Simulation summary

GeNi$_8$SiY$_2$ (Immm)
functional: SG4
atomic volume: 13.4 Å^3/atom

CdCu$_4$Ge$_2$S$_4$Te$_4$Zn (P1)
functional: PBEsol+D3(BJ)
atomic volume: 22.0 Å^3/atom

Yb2Ni4SnPb (P4/mmm)
functional: DFT-PBEsol
atomic volume: 16.9 Å^3/atom

F$_{18}$OsRu$_2$Zn$_3$ (P3)
functional: SevenNet-0 (machine-learned potential)
atomic volume: 13.9 Å^3/atom

Mn2VB4 (P1)
functional: DFT-PBEsol
atomic volume: 7.9 Å^3/atom

BaNb$_2$O$_6$ (Pbam)
functional: r2SCAN+D3(BJ)-ATM
atomic volume: 13.8 Å^3/atom
observed: BaNb2O6 (P21/c): volume = 13.86 Å³/atom (diffraction)

CdCsMgRbSb$_2$ (Pmm2)
functional: PBEsol+D3(BJ)
atomic volume: 32.1 Å^3/atom

AlCoHf (P-62m)
functional: r2SCAN+rVV10
atomic volume: 15.0 Å^3/atom

BiIn$_3$Ni$_2$ (Fmm2)
functional: SevenNet-0 (machine-learned potential)
atomic volume: 19.9 Å^3/atom

Al$_3$Ga$_2$P$_3$Sb$_2$ (Imm2)
functional: DFT-r2SCAN
atomic volume: 23.6 Å^3/atom

Pb2SnMgTeS3 (P-1)
functional: DFT-PBEsol
atomic volume: 25.2 Å^3/atom

GeH$_3$Rb (P2$_1$/m)
functional: DFT-PBEsol
atomic volume: 17.9 Å^3/atom

CrSi$_2$ (Fddd)
functional: DFT-r2SCAN
atomic volume: 11.6 Å^3/atom
observed: CrSi2 (P6422): volume = 12.02 Å³/atom (diffraction)

HfMo$_4$N$_4$Ti$_3$ (I4mm)
functional: r2SCAN+D3(BJ)-ATM
atomic volume: 12.1 Å^3/atom

Br$_3$Cs$_2$F$_2$I (I4mm)
functional: DFT-r2SCAN
atomic volume: 35.1 Å^3/atom

In2PSb (Amm2)
functional: MACE-MPA-0 (machine-learned potential)
remark: doubtful
atomic volume: 26.1 Å^3/atom

Mg3CdCu6Si2 (P3m1)
functional: MACE-MPA-0 (machine-learned potential)
atomic volume: 14.6 Å^3/atom

CaPb$_2$S$_2$SnTe$_2$ (P2/m)
functional: DFT-HSE06
atomic volume: 29.8 Å^3/atom

WCo (P63/mmc)
functional: EAM (force field)
atomic volume: 14.1 Å^3/atom

AuSnSr (P-6m2)
functional: DFT-r2SCAN
atomic volume: 27.3 Å^3/atom
observed: AuSnSr (Pnma): volume = 25.91 Å³/atom (diffraction)

BaPdRhSb$_2$ (P4/nmm)
functional: PET-MAD-S 1.6 (machine-learned potential)
atomic volume: 23.7 Å^3/atom

Cl$_6$Rb$_3$Rh (P-3m1)
functional: DFT-r2SCAN
atomic volume: 34.9 Å^3/atom

BaCa$_3$Se$_4$ (Imma)
functional: DFT-r2SCAN
atomic volume: 29.2 Å^3/atom

AuPt$_4$Zn$_3$ (Fmm2)
functional: r2SCAN+SOC
atomic volume: 14.9 Å^3/atom